{"compound": "PtNi3SiGe3", "space_group": "Pm", "system": "-2.4% biaxial strain in the (001) plane", "method": "DFT-PBEsol", "first-shell Pt bond distance (max.) [Å]": 2.836, "out-of-plane strain ε_⊥ for the (001) orientation [%]": 2.974}
{"compound": "Sr2HfTiO6", "space_group": "Pmm2", "system": "-1.5% biaxial strain in the (001) plane", "method": "DFT-PBEsol", "CBM effective mass [m_0]": 2.24}
{"compound": "Ta2O5", "space_group": "Cmmm", "system": "+1% biaxial strain in the (100) plane", "method": "PBE+rVV10L", "remark": "doubtful", "CBM effective mass [m_0]": 0.41}
{"compound": "pyrite-type CoSe2", "system": "+2% uniaxial strain along [111]", "method": "DFT-PBEsol", "atomic volume [Å^3/atom]": 15.9, "observed": "unstrained CoSe2 (Pa-3): volume = 16.76 Å³/atom (diffraction)"}
{"compound": "PbMgI4", "space_group": "R-3m", "method": "HSE06@PBE", "calculated minimum vertical band gap [eV]": 2.675}
{"compound": "Sn4Ge7Si", "space_group": "P3m1", "system": "-0.8% biaxial strain in the (0001) plane", "method": "DFT (LDA)", "out-of-plane strain ε_⊥ for the (0001) orientation [%]": 0.365}
{"compound": "ZnGeAs2", "space_group": "R3m", "method": "DFT-PBE", "D(E) averaged from about 0.2 eV below to about 0.2 eV above E_F [states/eV per atom]": 0.174, "avg. Fermi velocity v_F [10⁵ m/s]": 4.304}
{"compound": "L10 VIr", "space_group": "P4/mmm", "system": "+1.5% biaxial strain in the (001) plane", "method": "DFT-PBEsol", "a-axis length [Å]": 2.762, "unit cell dimension c [Å]": 3.593, "crystallographic density D_x [g cm⁻³]": 14.74, "average nearest-neighbor distance ⟨d_NN⟩ [Å]": 2.653, "shortest V–X distance (X in the first shell) [Å]": 2.653, "first-shell V bond distance (max.) [Å]": 2.762, "observed": "unstrained VIr (P4/mmm): a = 2.748, c = 3.651 Å (diffraction)"}
{"compound": "Au2InSnSb2", "space_group": "R3m", "system": "-1.5% uniaxial strain along [0001]", "method": "DFT-PBE", "average transverse strain [%]": 0.688}
{"compound": "Ag5CuSn2", "space_group": "Pmm2", "system": "-1% biaxial strain in the (100) plane", "method": "DFT-PBEsol", "a-axis length [Å]": 4.760, "unit-cell parameter b [Å]": 5.764, "unit cell dimension c [Å]": 5.049, "crystallographic density D_x [g cm⁻³]": 10.07, "average nearest-neighbor distance ⟨d_NN⟩ [Å]": 2.842, "shortest Sn–X distance (X in the first shell) [Å]": 2.849}
{"compound": "Hf4CN2", "space_group": "Cmme", "system": "at 5 GPa", "method": "PW91", "atomic volume [Å^3/atom]": 13.5}
{"compound": "MoB2", "space_group": "P63/mmc", "method": "DFT-r2SCAN", "softest optical mode frequency at q = 0 (negative if unstable) [cm⁻¹]": 203.6}